{"compound": "Cu2MnSnS4", "space_group": "I-4", "method": "PET-OMat-S (machine-learned potential)", "volume per atom [Å³/atom]": 20.6}
{"compound": "KLiNb2O6", "space_group": "R3", "method": "SevenNet-0 (machine-learned potential)", "volume per atom [Å³/atom]": 13.2}
{"compound": "PdAg2Sn intermetallic", "space_group": "Fm-3m, cubic", "method": "RPBE", "volume per atom [Å³/atom]": 19.1}
{"compound": "gallium aluminum oxide (GaAlO3)", "space_group": "R3c, rhombohedral", "system": "[1-100] axis strained uniaxially by -0.5%", "method": "MACE-MPA-0 (machine-learned potential)", "volume per atom [Å³/atom]": 9.3}
{"compound": "LaInO3", "space_group": "R-3c", "system": "-2% uniaxial strain along [0001]", "method": "MACE-MPA-0 (machine-learned potential)", "volume per atom [Å³/atom]": 14.2, "lab value": "unstrained LaInO3 (Pnma): volume 13.97 Å³/atom (295 K, diffraction)"}
{"compound": "YInGa4Al2N8", "space_group": "Cm, monoclinic", "method": "PET-MAD-S 1.6 (machine-learned potential)", "volume per atom [Å³/atom]": 12.3}
{"compound": "manganese copper vanadium oxide (MnCuV2O7)", "space_group": "C2, monoclinic", "method": "SevenNet-l3i5 (machine-learned potential)", "volume per atom [Å³/atom]": 13.2}
{"compound": "sodium cadmium tin oxide (Na2CdSnO4)", "space_group": "I-4m2, tetragonal", "system": "at 3 gigapascals", "method": "PET-OMat-S (machine-learned potential)", "volume per atom [Å³/atom]": 12.5}
{"compound": "LaNbO4", "space_group": "P-4m2", "system": "at 6 GPa", "method": "PBE", "volume per atom [Å³/atom]": 12.5, "lab value": "LaNbO4 (C2/c) at ambient pressure: volume 13.95 Å³/atom (diffraction)"}
{"compound": "Ga3AlAsP2Sb", "space_group": "Amm2, orthorhombic", "method": "r²SCAN", "volume per atom [Å³/atom]": 22.9}
{"compound": "Sn2Ge5Si", "space_group": "Pm, monoclinic", "method": "PBEsol", "volume per atom [Å³/atom]": 25.2}
{"compound": "PdNi3Ge2Si2", "space_group": "Pm, monoclinic", "method": "PBE", "volume per atom [Å³/atom]": 13.7}
{"compound": "Hf4Zr3C3N4", "space_group": "I4mm", "method": "PBE", "volume per atom [Å³/atom]": 12.3}
{"compound": "TiWAl6 intermetallic", "space_group": "P4/mmm, tetragonal", "method": "r²SCAN", "volume per atom [Å³/atom]": 15.1}
{"compound": "calcium magnesium fluoride (CaMgF4)", "space_group": "Cmmm, orthorhombic", "system": "[100] axis strained uniaxially by +2.4%", "method": "MACE-MPA-0 (machine-learned potential)", "volume per atom [Å³/atom]": 14.1}
{"compound": "tungsten molybdenum nitride (WMoN2)", "space_group": "P-3m1, trigonal", "system": "+2% (0001) biaxial strain", "method": "PBE", "volume per atom [Å³/atom]": 10.4}
{"compound": "Pt2NiAg2Cu7 intermetallic", "space_group": "Pmm2, orthorhombic", "system": "+1% (001) biaxial strain", "method": "EAM (force field)", "volume per atom [Å³/atom]": 13.0}
{"compound": "nickel cadmium zinc oxide (NiCdZnO3)", "space_group": "Imm2, orthorhombic", "method": "PBEsol", "volume per atom [Å³/atom]": 12.8}
{"compound": "gold copper antimonide (Au3Cu5Sb8)", "space_group": "P-3m1, trigonal", "system": "-1% (0001) biaxial strain", "method": "MACE-MPA-0 (machine-learned potential)", "volume per atom [Å³/atom]": 21.5}
{"compound": "Ga4Sb3P", "space_group": "P-43m, cubic", "system": "-0.5% (001) biaxial strain", "method": "PET-OMat-S (machine-learned potential)", "volume per atom [Å³/atom]": 27.4}
{"compound": "Ta", "space_group": "Im-3m", "method": "EAM (force field)", "volume per atom [Å³/atom]": 18.0, "lab value": "volume 18.01 Å³/atom (diffraction)"}
{"compound": "NbW6 intermetallic", "space_group": "Fmmm, orthorhombic", "system": "[100] axis strained uniaxially by -3%", "method": "GFN1-xTB (tight binding)", "volume per atom [Å³/atom]": 16.8}
{"compound": "gallium scandium nitride (GaSc5N6)", "space_group": "P-6m2, hexagonal", "system": "[0001] axis strained uniaxially by +1.5%", "method": "r²SCAN", "volume per atom [Å³/atom]": 13.2}
{"compound": "platinum titanium silicide (PtTi3Si4)", "space_group": "Amm2, orthorhombic", "method": "MACE-MPA-0 (machine-learned potential)", "volume per atom [Å³/atom]": 14.3}